Computed values

Calculations on NiPtHf2Ge2 (R3m, #160) with PBEsol yield a hole effective mass m_h* harmonically averaged over directions of 0.564 mₑ, a shear modulus (VRH average) of 73.74 GPa, a Young's modulus E in the Hill approximation of 191.3 GPa, an elastic tensor component C11 of 257.3 GPa and an elastic tensor component C12 of 111.6 GPa.
With PBE, we obtain for SnGeSi14 (P-42m, #111) a unit-cell parameter a of 5.560 Å and a unit cell dimension c of 11.09 Å.
Calculations on the (100) surface plane of Al5NP4 (Imm2, #44) (5.6 Å thin film) with HSE06@PBE yield an E_vac − E_VBM of 5.85 eV.
With PBEsol, we obtain for Pb_{In} (next to 1 As and 3 Sb) in In3AsSb2 (P3m1, #156) (1 of 12 replaced) a unit-cell parameter a of 4.521 Å, a unit cell dimension c of 11.09 Å, a mean dopant-site bond length (CN = 4) of 2.870 Å and a relative change in volume per atom of 1.756 %.
Calculations on a nanosheet of GeSb2Te4 (R3m, #160) (number of layers: 2) with rev-vdW-DF2 (remark: doubtful) yield a work function φ of 4.39 eV.
With PBEsol, we obtain for the (010) surface plane of MnMo (Cmmm, #65) (8.5 Å thin film) a surface energy σ of 2.91 J/m².
With r2SCAN+D3(BJ)-ATM, we obtain for the (0001) surface plane of corundum V2O3 (4.7 Å thin film) a density of states N(E) averaged over approximately E_F ± 0.2 eV of 0.580 states/eV per atom.
Calculations on a thin film exposing the (110) face of CdGeAs2 (~8 Å thick, indexed on the ordered crystal's axes) with PBE+D3 yield an electron affinity (EA) of 4.20 eV.
With PET-OMat-S (machine-learned potential), we obtain for V_{Ag}^{0} in Sn2Ag (Fm-3m, #225) (silver-rich, 24 atoms/cell) an E_form of 0.32 eV.
With LDA, we obtain for TiCs2BrICl4 (I4mm, #107) a calculated band gap of 1.07 eV.
Calculations on SnMg4SiO8 (F-43m, #216) with vdW-DF-cx (remark: doubtful) yield a hole effective mass m_h* harmonically averaged over directions of 3.528 mₑ.
With PBE, we obtain for AlGa3O6 (R3, #146) a unit-cell parameter a of 5.001 Å and a unit cell dimension c of 13.51 Å.
Calculations on the (10-10) surface plane of MoTiN2 (P-3m1, #164) (9.8 Å thin film) with LDA yield a mean nearest-neighbor separation of 2.066 Å, a slab thickness between the outermost nuclei of 8.536 Å and a minimum nearest-neighbour distance of 1.961 Å.
With HSE06@PBE, we obtain for the (100) surface of monoclinic GaAlO3 (C2/m) (11.7 Å film) a calculated smallest valence-to-conduction band gap at the same k-point of 4.985 eV. Experimentally, GaAlO3 (alloy, R-3c) has a band gap of 6.45 eV (film, XPS energy-loss onset).
Calculations on Sn_{Si} in Si-I (1 of 54 replaced) with MACE-MPA-0 (machine-learned potential) yield a ΔE_sub of 0.64 eV.
With r²SCAN, we obtain for B substituting for C in Mo3CP2 (R32) (1 in 4) a ΔE_sub of -0.90 eV.
With PBE, we obtain for B_{Si} (site 1 of 8) in Si8C7Ge (Pm, #6) (1 of 16 replaced) a unit-cell parameter a of 7.617 Å, a lattice constant b of 3.099 Å, a unit cell dimension c of 7.653 Å, a mean dopant-site bond length (CN = 4) of 1.811 Å and a relative change in volume per atom of -2.323 %.
With r²SCAN, we obtain for GeSiO4 (Cmmm, #65) (+2% biaxial strain in the (001) plane, {001} in the parent tetragonal cell) a calculated largest eigenvalue gap in the neighborhood of the Fermi level of 3.468 eV and a calculated E_gap (HOMO-LUMO) of 3.468 eV.
Calculations on KH (Fm-3m, #225) with PBEsol yield a cell volume per atom of 22.0 A^3/atom. Measurements on it find a volume of 23.15 Å³/atom (diffraction).
With PBE, we obtain for N_{P} in Zr2Ge2PCl (P4mm, #99) (1 of 4 replaced) (remark: doubtful) a density of states N(E) averaged over approximately E_F ± 0.4 eV of 0.240 states/eV per atom.
Calculations on Cd substituting for Al (site 4 of 6) in Al2PAs (P3m1) (1 in 24) with LDA yield a unit-cell parameter a of 3.916 Å, a unit cell dimension c of 19.24 Å, a mean dopant-site bond length (CN = 4) of 2.504 Å and a relative change in volume per atom of 0.679 %.
Calculations on Bi_{Sb}^{0} in a sheet of BiSnSbTe4 (supercell size: 28 atoms) with PBE+D3 yield a calculated largest eigenvalue gap in the neighborhood of the Fermi level of 0.717 eV and a calculated E_gap (HOMO-LUMO) of 0.717 eV.
With PBEsol, we obtain for the (110) surface plane of Cd2SSe (P4/mmm, #123) (11.0 Å thin film) an electron affinity (EA) of 5.14 eV.
With PBE+D3(BJ), we obtain for V_{W}^{0} (next to 6 S) in WSeS (P-6m2, #187) (relative to the pure elements, supercell of 24 atoms) an E_form of 6.30 eV.
Calculations on InCuF4 (Cmmm, #65) with r²SCAN (remark: doubtful) yield a density of states N(E) averaged over approximately E_F ± 0.4 eV of 0.213 states/eV per atom and a near-E_F spin polarization of -66.59 %.
Calculations on the (110) surface of CoPtAl2 (P4/mmm) (8.5 Å film) with PBE yield a surface energy σ of 1.39 J/m².
With r2SCAN+D3(BJ)-ATM, we obtain for TiHfO4 (I4_1md, #109) a cell volume per atom of 11.4 A^3/atom.
With HSE06, we obtain for Bi substituting for Sn (next to 6 S) in SnSSe (P3m1) (1 in 8) (remark: doubtful: the moment doesn't fit the electron count, so bands are partly filled on this k-mesh) a calculated largest eigenvalue gap in the neighborhood of the Fermi level of 0.601 eV, a calculated E_gap (HOMO-LUMO) of 0.000 eV, a total magnetization of the cell of 0.500 μB and a largest local magnetic moment (spin contribution) of 0.053 μB. As measured, SnSSe (alloy, P-3m1) has a band gap of 1.59 eV (nanostructure, diffuse reflectance).
With PBEsol, we obtain for the (11-20) surface plane of GaInS3 (R3c, #161) (9.5 Å thin film) a surface energy σ of 0.44 J/m².
With r²SCAN, we obtain for the (110) surface plane of Nb5CN4 (I4/m, #87) (9.9 Å thin film) a work function φ of 3.09 eV.
With r²SCAN, we obtain for a neutral Cd vacancy (site 2 of 2) in Cd2HgZn2S5 (R3m) (30-atom cell) (remark: doubtful: the moment doesn't fit the electron count, so bands are partly filled on this k-mesh) a total magnetization of the cell of 1 μB and a largest local magnetic moment (spin contribution) of 0.203 μB.
With optB88-vdW, we obtain for a (010) film of Ca2SnGe (about 9 Å thick (on the ordered crystal's own axes)) a work function φ of 3.58 eV.